Simulation summary

## RuRhCdSn in No. 216
r2SCAN meta-GGA results
theoretical electronic band gap: 0.0 eV

## Al2AsSb in P3m1
DFT (PBEsol) results
remark: without LO-TO splitting
maximum zone-center phonon frequency (no LO-TO splitting): 354 cm^-1

## CsAsS2 in Cm
DFT (PBEsol) results
remark: without LO-TO splitting
maximum zone-center phonon frequency (no LO-TO splitting): 271 cm^-1

## ScZrIr2 in Cmmm
DFT (PBEsol) results
remark: without LO-TO splitting
maximum zone-center phonon frequency (no LO-TO splitting): 276 cm^-1

## MnP-type rhodium monoarsenide
DFT (PBEsol) results
density of electronic states g(E) within roughly 0.4 eV on either side of the Fermi level: 0.473 states/eV per atom

## Ti2VAu in No. 40
HSE06 hybrid DFT results
theoretical electronic band gap: 0.0 eV

## AlB4P4Sb in No. 82
DFT (PBEsol) results
n_avg (long-wavelength limit, mean over directions): 3.302

## AuAgF6 in No. 148
DFT (PBEsol) results
remark: doubtful: two programs disagree under PBEsol
B_0: 15 GPa

## SrH4O2BrCl in No. 8
HSE06 hybrid DFT results
remark: doubtful: it relaxed to a cell whose proportions differ from the given one's by over 8%
mean atomic volume: 20 Å^3/atom

## FrGaO2 in No. 122, with the lattice vectors of FrInO2
r2SCAN0 results
remark: doubtful
theoretical smallest direct gap: 4.470 eV

## MgPdGa in I4mm
DFT (PBEsol) results
lowest ω_opt(Γ) (< 0 if imaginary): 142.2 cm^-1
ρ_ph(300 K) in the ab plane: 10.57 μΩ cm
ρ_c (phonon-limited, 300 K): 13.56 μΩ cm
electron-phonon mass enhancement parameter λ: 0.330
mean free path of electrons at 300 K: 10.93 nm

## ZrTi4VN6 in No. 146
r2SCAN meta-GGA results
mean atomic volume: 10 Å^3/atom

## AgZnSO4F in No. 15
r2SCAN meta-GGA results
formation enthalpy: -1.5 eV atom⁻¹

## InGa3BAs5 in No. 160
r2SCAN meta-GGA results
lowest ω_opt(Γ) (< 0 if imaginary): 39.59 cm^-1

## zinc-blende magnesium telluride
Hartree-Fock+SOC results
mean atomic volume: 36 Å^3/atom
expt.: MgTe (P63mc): volume 32.42 Å³/atom (diffraction)

## Ga3BP3Sb in Amm2
PET-MAD-S 1.6 (machine-learned potential) results
mean atomic volume: 20 Å^3/atom